DFT results

Formula, Symmetry, System, Method, Remark, Result, measured
SrPbWO6, "P312, No. 149", -, HSE, -, computed energy gap 2.81 eV, -
A15 V3Ir, -, -, r²SCAN, without LO-TO splitting, highest phonon wavenumber at q = 0 (without LO–TO splitting) 345 1/cm, -
Hf2TeSe4S2, "C2, No. 5", -, r2SCAN+rVV10, -, lowest optical phonon frequency at Γ (imaginary shown as negative) 48.00 1/cm, -
GaBP2, P3m1, -, GGA-PBEsol, without LO-TO splitting, highest phonon wavenumber at q = 0 (without LO–TO splitting) 727 1/cm, -
theta-alumina, -, "(001) biaxial strain, ε = +2%", r²SCAN, -, E(ε) − E(0) 9.970 meV per atom; avg. in-plane stress (+ = tension) 8.413 GPa, -
CaBiO3, R3, at 10 GPa, GGA-PBEsol, -, lowest optical phonon frequency at Γ (imaginary shown as negative) 115.4 1/cm; ⟨ε∞⟩ 5.311; long-wavelength index of refraction (isotropic average) 2.304, -
Al4NP2As, Cm, on the lattice of Ga4NP2As, GW (G0W0@r2SCAN), -, computed min. direct gap 1.448 eV, -
LaB2C2, I4/mcm, -, LAK, -, volume per atom 11.9 Å³/atom, LaB2C2 (P4/mbm): volume = 11.55 Å³/atom (diffraction)
Al5C3N, "P6_3mc, No. 186", "(10-10) biaxial strain, ε = +3%", evGW0@r2SCAN, -, computed energy gap 1.32 eV, "unstrained Al5C3N (alloy, P63/mmc): band gap = 2.2 eV"
ErFe2Si2, I4/mmm, "+2% biaxial strain in the (001) plane, other dimensions held", rev-vdW-DF2+U, -, computed energy gap 0.00 eV, -
BaMg2Sb2O8, "R-3, No. 148", -, PET-OMat-S+D3(BJ) (machine-learned potential), -, volume per atom 14.2 Å³/atom, -
Lu2S3, Pnma, on the lattice of Sb2S3, HSE06+D3(BJ), without LO-TO splitting, highest phonon wavenumber at q = 0 (without LO–TO splitting) 312 1/cm, "Lu2S3 (R-3c): highest zone-centre phonon = 312 cm⁻¹ (doped, highest Raman peak)"